Simulation summary

At the r2SCAN meta-GGA level, HfNi2Si2 [#139] (ε_[100] = +0.75%, uniaxial) shows a near-Fermi-level density of states (DOS, window half-width ≈ 0.2 eV) of 0.479 states/eV per atom, an E_strained − E_unstrained of 0.375 meV atom⁻¹ and a uniaxial stress (tension positive) of 1.383 GPa.

At the OFR2 level, NiCu3 [#25] (at the lattice parameters of AuCu3) shows an optical reflectivity at a wavelength of 589 nm of 65.14 %, a real refractive index (589 nm) of 2.065, an extinction coefficient at 589 nm of 3.782, a real refractive index (193 nm) of 0.954 and an extinction coefficient at 193 nm of 1.526.

According to r2SCAN meta-GGA, KNaBeGeF6 [#146] has a CBM effective mass of 1.71 m₀.

According to GGA-PBEsol, MnNbO3 [#167] (treated as non-magnetic) has a near-Fermi-level density of states (DOS, window half-width ≈ 0.2 eV) of 1.511 states/eV per atom and an energy referenced to the solution from a ferromagnetic initial guess of 2078 meV per Mn atom.

According to HSE06+D3, CBrN [#129] (at 1 GPa) has a lowest q = 0 optical phonon frequency ν_opt (minus sign if imaginary) of 63.97 1/cm.

In experiments on unstrained Cu3SbSe4 (I-42m), the volume is 22.59 Å³/atom (diffraction). At the AM05 level, permingeatite (Cu3SbSe4) (ε_[001] = +2%, uniaxial) shows an average volume per atom of 22.8 Å³ per atom.

According to GGA-PBEsol, CoNiCu4Al4 [#8] (ε_[001] = +1%, uniaxial) has an average volume per atom of 12.9 Å³ per atom.

According to r2SCAN meta-GGA, Ba2LiAuIn4 [#38] has a mass density of 6.659 g/cm3, an average nearest-neighbor distance ⟨d_NN⟩ of 2.971 Å, a lattice parameter a of 8.147 Å, a lattice parameter b of 4.572 Å, a lattice parameter c of 12.56 Å and an avg. NN distance at the Ba site (13 neighbors) of 3.765 Å.

According to PBEsol+D3(BJ), In2AlAs3 [#8] (remark: doubtful: it includes the strain energy of another functional's geometry) has a formation energy per atom of -0.19 eV atom⁻¹.

At the PET-OMat-S (machine-learned potential) level, Nb3Mo3PbGe [#146] (ε_[0001] = +1%, uniaxial) shows an average volume per atom of 17.4 Å³ per atom.

According to HSE06+D3, CS14 [R-3m] has a computed electronic band gap of 3.63 eV.

According to GGA-PBEsol, Heusler Ni2CuSn (ε_[001] = +0.75%, uniaxial) has a near-Fermi-level density of states (DOS, window half-width ≈ 0.2 eV) of 0.537 states/eV per atom, an average v_F of 6.232 10⁵ m/s, an E_strained − E_unstrained of 0.027 meV atom⁻¹ and a uniaxial stress (tension positive) of 0.036 GPa.

In experiments on GeO2 (phase not stated), the formation enthalpy is -580 kJ/mol (298 K). At the optPBE-vdW level, GeO2 [#12] shows a formation energy per atom of -1.65 eV atom⁻¹.

According to HSE06+D3, SiH4 [C2/c] (remark: doubtful: two programs disagree under rev-vdW-DF2) has an average volume per atom of 13.5 Å³ per atom.

At the PBEsol+D3 level, Na2HCl [#123] shows an average volume per atom of 19.0 Å³ per atom.

At the DFT-LDA level, UCo2Ge2 [#139] (+1.6% (001) biaxial strain) shows a total magnetic moment per atom of 0.47 μB per atom.

At the PBEsol+D3(BJ) level, HgSbP [#160] (at the lattice parameters of HgAsP) shows a near-Fermi-level density of states (DOS, window half-width ≈ 0.2 eV) of 0.335 states/eV per atom and an average v_F of 4.852 10⁵ m/s.

According to GGA-PBEsol, CoFe2Si [#225] has an average volume per atom of 10.5 Å³ per atom.

At the vdW-DF-cx level, ZnSiS [#156] shows a computed electronic band gap of 0.00 eV.

According to LAK, AgZn5 [#189] has a near-Fermi-level density of states (DOS, window half-width ≈ 0.2 eV) of 0.142 states/eV per atom.

At the mBEEF level, PdCrSe4 [#10] (AFM stacking of FM (100) layers) shows a total magnetic moment per atom of 0.00 μB per atom.

At the GGA-PBEsol level, Rb3TcO4 [#121] (ε_[100] = -1%, uniaxial) (remark: doubtful) shows a hole effective mass m_h* harmonically averaged over directions of 5.139 m₀.

According to HSE06 hybrid DFT, ZrCoSi [#62] (-1.5% (100) biaxial strain) has an average volume per atom of 14.2 Å³ per atom.

At the TPSS level, omega-phase Ti (ε_[0001] = +0.5%, uniaxial) shows an average v_F of 2.227 10⁵ m/s, an E_strained − E_unstrained of 0.119 meV atom⁻¹ and a uniaxial stress (tension positive) of 1.228 GPa.